Computed values

Task: estimate the DFT (PBEsol) result for B19 IrW (remark: doubtful).
Answer: average Fermi velocity 5.546 10⁵ m/s

Task: estimate the DFT (PBEsol) result for Sn₂LaNaO₆ (P4/mmm, No. 123).
Answer: compression modulus 160 GPa

Task: estimate the PET-OMat-S (machine-learned potential) result for Zn₂GeSiN₄ (Pc, No. 7).
Answer: modulus of rigidity (Hill average) 104.2 GPa, VRH Young's modulus 260.7 GPa, VRH Poisson's ratio 0.251, speed of sound (longitudinal, polycrystalline) 7.649 km/s, polycrystalline shear wave velocity 4.410 km/s and elastic-constant Debye temperature TD 652.8 K

Task: estimate the DFT (PBEsol) result for Co₄Fe₃Mn (Cm, No. 8).
Answer: calculated energy band gap 0.00 eV

Q: What does MACE-MPA-0+D3(BJ) (machine-learned potential) give for NaNO₂ (Imm2, No. 44) (remark: without LO-TO splitting)?
A: The highest Γ-point phonon frequency is 1326 1/cm.
In the lab, it shows a highest zone-centre phonon of 1320 cm⁻¹ (ferroelectric, 298 K, nu1 internal mode, A1; only TO frequencies listed).

Q: What does DFT (PBEsol) give for CdPbTe2 (P-4m2)?
A: The V/N is 40.2 Å³/atom.

Q: What does DFT (PBE) give for Ag₃Co₃Fe₂ (P4mm, No. 99) (ε_[100] = -1.2%, uniaxial)?
A: The V/N is 13.9 Å³/atom.

Task: estimate the DFT-LDA result for SnZnTi₄N₂ (P6̄m2, No. 187) (under biaxial strain of -1% in the (0001) plane).
Answer: unit cell dimension a 2.988 angstrom, lattice parameter c 13.33 angstrom, ρ_calc 6.502 g/cm3, average nearest-neighbor distance 2.240 angstrom, minimum first-shell distance around N 2.040 angstrom and d_max from N to its first coordination shell 2.070 angstrom

Task: estimate the DFT-LDA result for WSnTe₄ (P6̄m2, No. 187).
Answer: V/N 26.8 Å³/atom

Task: estimate the GFN1-xTB (tight binding) result for face-centered cubic Pt.
Answer: V/N 17.3 Å³/atom
In experiments on it, the volume is 15.08 Å³/atom (diffraction).

Task: estimate the DFT (PBEsol) result for NbHfN₂ (P2/m, No. 10).
Answer: density of states within about 0.4 eV of the Fermi energy 0.419 states/eV per atom and energy per atom referenced to the C2/m atomic arrangement 46.39 meV/atom

Q: What does SevenNet-l3i5 (machine-learned potential) give for Al₂Sc₄YN₇ (I4mm, No. 107)?
A: The ΔHf is -1.55 eV/atom.

Q: What does r2SCAN meta-GGA give for Ag (R3̄m, No. 166) (under an applied pressure of 8 GPa)?
A: The density of states within about 0.2 eV of the Fermi energy is 0.260 states/eV per atom and the average Fermi velocity is 13.71 10⁵ m/s.

Q: What does DFT (PBEsol) give for ZrCu (Pm3̄m, No. 221) (under biaxial strain of -1% in the (111) plane)?
A: The unit cell dimension a is 3.217 angstrom, the ρ_calc is 7.723 g/cm3, the average nearest-neighbor distance is 2.773 angstrom, the minimum first-shell distance around Cu is 2.773 angstrom, the d_max from Cu to its first coordination shell is 2.824 angstrom and the (111) out-of-plane strain is 1.061 %.
As measured, unstrained ZrCu (amorphous) has a density of 7.404 g/cm³. As measured, unstrained ZrCu (Pm-3m) has a = 3.256 Å (reference value quoted for comparison with XRD).

Q: What does DFT-LDA give for TiSi (P4/nmm, No. 129) (remark: without LO-TO splitting)?
A: The highest Γ-point phonon frequency is 306 1/cm.

Task: estimate the PBE+D3(BJ) result for δ1-MoN.
Answer: calculated energy band gap 0.00 eV
In the lab, MoN (phase not stated) shows a band gap of 0 eV (a metal, no gap).

Task: estimate the MACE-MPA-0 (machine-learned potential) result for VTiO₄ (Cm, No. 8) (ε_[010] = +1%, uniaxial).
Answer: V/N 12.2 Å³/atom

Q: What does DFT (PBE) give for CoFeAs₂ (Pmn2₁, No. 31) (under biaxial strain of -2.4% in the (001) plane) (remark: doubtful)?
A: The density of states within about 0.2 eV of the Fermi energy is 0.324 states/eV per atom.

Q: What does DFT (PBE) give for RbAsF6 (R-3) (-2.4% uniaxial strain along [0001]) (remark: doubtful)?
A: The lattice parameter c is 15.18 angstrom.

Q: What does DFT (PBE) give for AlScInN₃ (P3m1, No. 156)?
A: The calculated direct band gap is 1.327 eV.

Q: What does r2SCAN meta-GGA give for NbHf₉ (P6̄m2, No. 187) (under an applied pressure of 10 GPa)?
A: The unit cell dimension a is 3.086 angstrom, the lattice parameter c is 24.57 angstrom, the ρ_calc is 13.93 g/cm3, the average nearest-neighbor distance is 3.025 angstrom and the average nearest-neighbor distance at the 12-coordinate Hf site is 3.063 angstrom.

Q: What does DFT (PBE) give for BiSn₂Ni₃Cu (Cm, No. 8) (ε_[001] = -2%, uniaxial)?
A: The V/N is 17.7 Å³/atom.

Q: What does PET-OMat-S (machine-learned potential) give for WCrN (P4/nmm) (+1% uniaxial strain along [110])?
A: The strain energy per atom is 2.166 meV/atom and the axial stress under uniaxial loading (tensile positive) is 6.301 GPa.

Task: estimate the DFT (PBE) result for InAlP2 (P3m1) (-0.5% biaxial strain in the (0001) plane).
Answer: unit cell dimension a 4.021 angstrom, lattice parameter c 13.35 angstrom, ρ_calc 3.621 g/cm3, average nearest-neighbor distance 2.443 angstrom, minimum first-shell distance around P 2.380 angstrom and d_max from P to its first coordination shell 2.582 angstrom

Q: What does DFT (PBE) give for AlAg (P6̄m2, No. 187)?
A: The lowest zone-centre optic mode frequency (negative when imaginary) is 122.8 1/cm.

Q: What does r2SCAN+D3(BJ) give for ZrBr₃ (P6₃/mcm, No. 193) ((112̄0) in-plane biaxial strain of +2.4%, no out-of-plane cell relaxation)?
A: The strain energy per atom is 5.524 meV/atom and the average of the two in-plane principal stresses (tension taken as positive) is 1.228 GPa.

Task: estimate the DFT (PBE) result for Nb₅VN₆ (P6̄m2, No. 187).
Answer: unit cell dimension a 2.957 angstrom, lattice parameter c 16.47 angstrom, ρ_calc 7.980 g/cm3, average nearest-neighbor distance 2.183 angstrom, minimum first-shell distance around V 2.127 angstrom and d_max from V to its first coordination shell 2.127 angstrom

Task: estimate the PBE+D3 result for Cu₃AuMg₂ (R3̄m, No. 166) ((0001) in-plane biaxial strain of +1.5%, no out-of-plane cell relaxation).
Answer: density of states within about 0.2 eV of the Fermi energy 0.431 states/eV per atom

Q: What does WC give for TiZrBa₂O₆ (P4/mmm, No. 123)?
A: The calculated energy band gap is 2.27 eV.
As measured, TiZrBa2O6 (alloy, Pm-3m) has a band gap of 3.3 eV (diffuse reflectance).

Task: estimate the SevenNet-0 (machine-learned potential) result for Co₂CrTiSb₂ (R3m, No. 160).
Answer: C44 37.24 GPa

Task: estimate the DFT (PBEsol) result for SnMnIn₂Te₄ (I4̄2m, No. 121) (under biaxial strain of -0.8% in the (001) plane).
Answer: highest spin magnetic moment among all atomic sites 4.041 μB, strain energy per atom 0.482 meV/atom and average of the two in-plane principal stresses (tension taken as positive) -0.256 GPa

Q: What does rigid-ion Morse (force field) give for Zn₂MgO₃ (P3m1, No. 156) (under biaxial strain of -0.75% in the (0001) plane)?
A: The V/N is 11.7 Å³/atom.